First-principles data

Y2Pt9Sb [P4/mmm], Ti substituting for Y, 1 in 4 by DFT-HSE06 (remark: doubtful: it includes the strain energy of another functional's geometry) → substitution energy 0.75 eV
(10-10)-oriented AuAg2In surface [P-3m1], 13.1-Å-thick slab by HSEsol (remark: doubtful) → electronic density of states near the Fermi level (within about 0.2 eV) 0.248 states/eV per atom
(100)-oriented Ga2AlN2P surface [Imm2], 10.2-Å-thick slab by DFT-r2SCAN → electron affinity 3.58 eV
CaY2Al9 [R-3m], Hf_Ca defect, 1 in every 4 substituted by PET-OMAD-S (machine-learned potential) → substitution energy 0.89 eV
Au2ZnAt4 [P-42m], In_Zn defect, 1 in every 4 substituted by TM (remark: doubtful: it includes the strain energy of another functional's geometry) → substitution energy 0.58 eV
(101)-oriented Y2Sc4Sn3O2 surface [I4/mmm], 12.8-Å-thick slab by optB88-vdW → workfunction 2.61 eV
CoPdNi3 [Cm] by DFT-r2SCAN → unit-cell parameter a 8.420 Å, length of lattice vector b 2.554 Å, c 6.208 Å, density ρ 9.809 g/cc, average nearest-neighbor distance 2.451 Å, conventional unit-cell parameter β 120.0 °
(010)-oriented CoCu4Al5 surface [C2/m], 4.0-Å-thick slab by DFT-HSE06 (remark: doubtful) → workfunction 4.52 eV
K2LaO6I [Fm-3m] by DFT-PBEsol → polycrystalline shear modulus in the Voigt-Reuss-Hill approximation 56.77 GPa, Young's modulus E in the Hill approximation 145.9 GPa, C11 243.2 GPa, C12 48.25 GPa
Ti2RuNi2Al5 [P4/mmm], Cd_Al defect (13-fold site), 1 in every 20 substituted by DFT-HSE06 → electronic density of states near the Fermi level (within about 0.4 eV) 0.418 states/eV per atom
Bi2O2Se [C2/c] by DFT-PBEsol → electron band mass 0.27 m_0 [experiment: Bi2O2Se (I4/mmm): electron mass = 0.13 m_e (in the basal plane, Shubnikov-de Haas oscillations)]
Ru3Rh2Co7 [P3m1] by DFT-r2SCAN (remark: doubtful) → C44 101.6 GPa, isotropic Poisson ratio (VRH) 0.292
(010)-oriented Ca3YHf2As6 surface [C2/m], 17.8-Å-thick slab by HSEsol → workfunction 4.75 eV
MgCoGa2 [P21/c], (010) surface, 7.1 Å film by DFT-r2SCAN → average nearest-neighbor distance 2.416 Å, slab thickness between the outermost nuclei 6.828 Å, minimum nearest-neighbour distance 2.273 Å
TiWMn4 [F-43m], neutral Vac_Ti defect, pure-element reservoirs, 24-atom supercell by DFT-HSE06 (remark: doubtful: it includes the strain energy of another functional's geometry) → E_f 3.82 eV
Ba3ScTi2O9 [P-3m1], neutral Vac_Ba defect (site 1 of 2), 30-atom supercell by r²SCAN+D3(BJ)-ATM (remark: doubtful) → spin polarization around the Fermi energy -52.78 %, total spin magnetic moment of the cell 3.999 μB
(001)-oriented Ag4Si surface [P-421c], 8.6-Å-thick slab by DFT-r2SCAN → electronic density of states near the Fermi level (within about 0.2 eV) 0.316 states/eV per atom
(100)-oriented TaIrZn2 surface [I-4m2], 4.2-Å-thick slab by DFT-r2SCAN → γ_surf 1.91 J/m2
(100)-oriented Y5CS5 surface [C2/m], 11.5-Å-thick slab by DFT (LDA) (remark: doubtful: it includes the strain energy of another functional's geometry) → γ_surf 1.50 J/m2
Sb6SeTe8 [C2/m], atomically thin sheet, 1L by rev-vdW-DF2 (remark: doubtful: it includes the strain energy of another functional's geometry) → formation energy -0.05 eV/atom
MnAu8Cu2 [C2/m] by PET-OMat-S (machine-learned potential) (remark: without LO-TO splitting) → highest-frequency Γ mode without LO–TO splitting 174 cm^-1
Ag2GaAl6 [C2/m], neutral Ne_i defect, pure-element reservoirs, 27-atom supercell by DFT-PBEsol (remark: doubtful: the cell, or its vacuum, may be too small for this result) → E_f 3.64 eV
Li2TlAsI6, (11-20) film, about 11 Å thick (on the ordered crystal's own axes), with Br for the outermost I by TM (remark: doubtful: a label or description may not fit the structure that was computed) → ionization energy 6.11 eV
HfZrSbAs [P63mc], Nb_Zr defect, 1 in every 8 substituted by DFT-PBEsol → electronic density of states near the Fermi level (within about 0.4 eV) 0.294 states/eV per atom
Ge9Si2C [P3m1], P_Si defect (site 2 of 2), 1 in every 6 substituted by DFT-HSE06 → electronic density of states near the Fermi level (within about 0.4 eV) 0.111 states/eV per atom
Hf5Si3 [P63/mcm], In_Si defect, 1 in every 12 substituted by DFT-r2SCAN → electronic density of states near the Fermi level (within about 0.4 eV) 0.451 states/eV per atom
(010)-oriented Ag2HgSiSe3Te surface [Cm], 4.2-Å-thick slab by DFT-r2SCAN → γ_surf 0.29 J/m2
RhPdAs [P-62m] by DFT-PBEsol → volume per atom 14.5 A^3/atom
TaNb12Sb3 [Pmmm], Ti_Nb defect (site 3 of 5), doped with 4.17% titanium by rev-vdW-DF2 → electronic density of states near the Fermi level (within about 0.4 eV) 0.818 states/eV per atom
Ti6Ir7Al16 [Fm-3m], neutral Al_Ti defect, 29-atom supercell by MS-B86bl → electronic density of states near the Fermi level (within about 0.4 eV) 0.475 states/eV per atom
(100)-oriented SrAg3Ga surface [I4mm], 9.4-Å-thick slab by DFT (LDA) → workfunction 3.89 eV
Ge7S3Se4 [Cm] by HISS → computed largest energy gap near the Fermi level 0.563 eV, computed electronic gap between occupied and empty levels 0.563 eV